{"formula": "V4Mn3", "sg": "R-3m, no. 166", "xc": "MACE-MPA-0 (machine-learned potential)", "remark": "without LO-TO splitting", "ω_max(Γ) [cm⁻¹]": 266}
{"formula": "AgPt7", "sg": "R-3m, no. 166", "case": "P = 5 GPa", "xc": "r²SCAN", "change in cell volume [%]": -1.930}
{"formula": "Ag2ZnSnS4", "sg": "I-42m", "xc": "GGA-PBEsol", "remark": "doubtful: the gap is so narrow that the bands may be crossed or inverted", "calculated band gap [eV]": 0.12}
{"formula": "Ba4Ga3Si", "sg": "Pmm2, no. 25", "xc": "r²SCAN", "density [g/cm³]": 4.713, "⟨d_NN⟩ [Å]": 3.043, "unit-cell edge length a [Å]": 4.384, "lattice constant b [Å]": 4.970, "c lattice constant [Å]": 12.72, "average Si-site bond length (2 nearest neighbors) [Å]": 2.627}
{"formula": "Ni6AgAl2", "sg": "Fmmm, no. 69", "xc": "PET-OMat-S (machine-learned potential)", "lowest optical-branch frequency at the BZ center (negative for an imaginary mode) [cm⁻¹]": 99.98}
{"formula": "K2PdF6", "sg": "Fm-3m, no. 225", "xc": "GGA-PBEsol", "cell volume per atom [Å³ per atom]": 15.5, "lab value": "K2PdF6 (P-3m1): volume 14.68 Å³/atom (diffraction)"}
{"formula": "NiAu2Sn4", "sg": "C2/m", "xc": "GGA-PBEsol", "cell volume per atom [Å³ per atom]": 21.4}
{"formula": "Mn2Fe9Co", "sg": "P-6m2, no. 187", "case": "-4.5% [0001] uniaxial strain, lateral dimensions fixed", "xc": "GGA-PBEsol", "remark": "doubtful", "E(ε) − E(0) [meV atom⁻¹]": 45.71, "tension-positive uniaxial stress [GPa]": -34.48}
{"formula": "Gd2CN2O2", "sg": "P-3m1, no. 164", "xc": "r2SCAN0", "total magnetic moment per atom [μB per atom]": 2.00}
{"formula": "Sr2YBiO2Te3", "sg": "Cm, no. 8", "case": "-1.2% equibiaxial strain in (001)", "xc": "HSE", "maximum first-shell Y–neighbour separation r_max [Å]": 2.030, "out-of-plane strain ε_⊥ for the (001) orientation [%]": 0.612}
{"formula": "Mg3S2Se", "sg": "R3m", "xc": "r²SCAN", "average electron effective mass [mₑ]": 0.26}
{"formula": "MnCu2Sn", "sg": "I4/mmm, no. 139", "xc": "r²SCAN", "remark": "not the ground state; doubtful: it includes the strain energy of another functional's geometry", "heat of formation [eV per atom]": 0.04}
{"formula": "ZnSn2O5", "sg": "C2/c, no. 15", "xc": "HSE", "calculated band gap [eV]": 2.87}
{"formula": "CeRuFe", "sg": "Imma", "xc": "PET-OMat-S (machine-learned potential)", "heat of formation [eV per atom]": -0.21}
{"formula": "Pb2SeTe", "sg": "P-3m1", "xc": "MGGAC", "calculated band gap [eV]": 1.43, "lab value": "PbSe0.5Te0.5 (alloy, Fm-3m): band gap 0.3 eV (300 K, optical gap)"}
{"formula": "Ti2Sn", "sg": "P63/mmc", "xc": "HSE03", "bulk modulus B [GPa]": 127}